DFT results

In2GaAlN4 [Cm] was studied in GGA-PBE, where its calculated direct gap Eg,dir equals 0.760 eV. Within HSE06@PBE, the (100) surface of Ga2AlP3 [Imm2] (3.9 Å film) is found to have a calculated direct gap Eg,dir of 2.959 eV. Within HSE06@PBE, a (010)-oriented surface of PbZnS2 [Cm] (7.5 Å thick) (remark: doubtful: the cells may differ in a second way, such as a distortion that only some of them made, so their differences needn't come from the stated change) is found to have a calculated direct gap Eg,dir of 2.912 eV. Within HSEsol, a (11-20)-oriented surface of 2H-CuInO2 [P63/mmc] (8.4 Å thick) is found to have a calculated direct gap Eg,dir of 1.436 eV. Experimentally, bulk RbBr (rocksalt, Fm-3m) has a band gap of 7.4 eV. Within GGA-PBE, a (110)-oriented surface of rock-salt RbBr (9.9 Å thick) is found to have a calculated direct gap Eg,dir of 3.720 eV. Experimentally, bulk PbCl2 (orthorhombic, Pnma) has a band gap of 4.88 eV (298 K). Within HSE, a (110)-oriented surface of PbCl2 [Fm-3m] (4.9 Å thick) is found to have a calculated direct gap Eg,dir of 5.022 eV. Within vdW-DF-C09, a (110)-oriented surface of Rb3BrI2 [P4/mmm] (9.1 Å thick) is found to have a calculated direct gap Eg,dir of 3.467 eV. In the lab, SiO2 (P42/mnm) shows an optical gap of 8.75 eV (single crystal, 290 K, optical absorption threshold). Within GGA-PBE, orthorhombic tridymite (SiO2) [C2221] is found to have a calculated direct gap Eg,dir of 6.126 eV. Within r²SCAN, a (11-20)-oriented surface of PbSb2O6-type SrSb2O6 (8.0 Å thick) is found to have a calculated direct gap Eg,dir of 2.321 eV. Within GGA-PBEsol, GaAlSb2 [Pmc21] is found to have a calculated direct gap Eg,dir of 0.444 eV. Within HSE06@PBE, a (001)-oriented surface of HfGeO4 [I41/a] (10.6 Å thick) is found to have a calculated direct gap Eg,dir of 5.456 eV. When bulk TiO2 (anatase, I41/amd) is measured, the smallest direct gap is 3.98 eV (experiment quoted from earlier work). The (010) surface of TiO2-II [Pbcn] (8.4 Å film) was studied in HSE, where its calculated direct gap Eg,dir equals 4.134 eV. Within HSE06@PBE, CsInSe3 [P21/c] is found to have a calculated direct gap Eg,dir of 2.350 eV. A 2D form of portlandite (CaH2O2) (layer count 1) was studied in PBE0@PBE, where its calculated direct gap Eg,dir equals 6.083 eV. In experiments on CdZnSe2 (alloy, F-43m), the band gap is 2.1 eV (experimental value quoted from Adachi's 2009 compilation). CdZnSe2 [P3m1] was studied in HSE06@PBE, where its calculated direct gap Eg,dir equals 1.554 eV. Within HSE06@PBE, a (010)-oriented slab of Cd2SnO4 (t ≈ 10 Å, outermost Cd atoms replaced with Mg) is found to have a calculated direct gap Eg,dir of 2.714 eV. A (100)-oriented surface of Al6P3Sb2As [C2] (12.3 Å thick) was studied in GLLB-SC, where its calculated direct gap Eg,dir equals 1.845 eV. A (11-20)-oriented surface of TiSiC2 [P3m1] (4.9 Å thick) was studied in DFT-LDA, where its calculated direct gap Eg,dir equals 0.498 eV. Within r²SCAN, a (010)-oriented surface of M'-LuTaO4 [P2/c] (10.8 Å thick) is found to have a calculated direct gap Eg,dir of 4.653 eV. A (11-20)-oriented surface of InAlS3 [R3c] (6.3 Å thick) was studied in PBE0@PBE, where its calculated direct gap Eg,dir equals 2.948 eV. Within GGA-PBEsol, ZrGeTe4 [Cmc21] (remark: doubtful: the gap is so narrow that the bands may be crossed or inverted) is found to have a calculated direct gap Eg,dir of 0.233 eV. A (100)-oriented surface of Te8S [C2] (7.4 Å thick) was studied in HSE06@PBE, where its calculated direct gap Eg,dir equals 1.299 eV. The (010) surface of InGaS2Te [Imm2] (7.5 Å film) was studied in GGA-PBEsol, where its calculated direct gap Eg,dir equals 1.973 eV. Within DFT-LDA, WSeTe [P63mc] is found to have a calculated direct gap Eg,dir of 1.297 eV.